Computed values

Calculations on Au2 Cr1 Fe1 Pd8 (Fmmm) with r2SCAN meta-GGA (remark: not the ground state) yield a density of states within about 0.4 eV of the Fermi energy of 0.902 states/eV per atom, an electron spin polarization in an energy window around E$_{F}$ of 7.68 %, a highest phonon frequency at q = 0 for the cell used in the calculation of 237.9 1/cm, a maximum atom-resolved spin moment of 3.591 Bohr magnetons and a mixing enthalpy with respect to Pmmm FePd$_{4}$Au and Pmmm CrPd$_{4}$Au of 7.793 meV atom⁻¹.
Calculations on ordered AlAs$_{0.5}$Sb$_{0.5}$ (R3m) (under uniaxial strain of -0.5% in the [11-20] direction) with r2SCAN meta-GGA yield a computed direct band gap of 0.871 eV.
Calculations on In1 Ni1 Rh1 Sc1 (F-43m) with PET-OMat-S (machine-learned potential) yield a ΔH$_{f}$ of -0.59 eV atom⁻¹.
With PET-OMAD-S (machine-learned potential), we obtain for ordered CaLaAl$_{1.5}$Ga$_{0.5}$Si$_{2}$ (Cm) a volume per atom of 21.9 Å3/atom.
With DFT-LDA, we obtain for Br1 Cl1 Fr2 K2 O1 (I4mm) a ΔH$_{f}$ of -1.72 eV atom⁻¹.
Calculations on ordered InP$_{0.5}$Sb$_{0.5}$ (R3m) with PET-MAD-S 1.6 (machine-learned potential) yield a bulk modulus of 52 GPa.
When O2 Te1 (alpha-O2 Te1 (paratellurite), P41212) at ambient pressure is measured, the smallest direct gap is 3.79 eV (powder, diffuse reflectance spectroscopy). With WC, we obtain for O2 Te1 (C2) (at 3 GPa) a computed direct band gap of 2.678 eV.
With r2SCAN meta-GGA, we obtain for Mg2 N3 Nb1 (C2/c) a volume per atom of 12.3 Å3/atom.
Calculations on As1 Ga1 In5 P1 Sb4 (Cm) ([100] axis strained by +1%, remaining dimensions unchanged) with DFT (PBEsol) yield a total energy per atom referenced to zero strain of 0.697 meV atom⁻¹ and a uniaxial stress (tension positive) of 0.721 GPa.
Calculations on Al1 Au1 S2 (R-3m) (+2% (0001) biaxial strain) with DFT (PBEsol) yield a computed direct band gap of 2.039 eV.
With DFT-LDA, we obtain for Ge3 Si2 Sn1 (P3m1) a frequency of the lowest Γ-point optical mode (negative values denote imaginary frequencies) of 36.82 1/cm.
With RPA@r²SCAN, we obtain for Cl1 Li2 O6 Sc1 (R-3) a ΔH$_{f}$ of -1.18 eV atom⁻¹.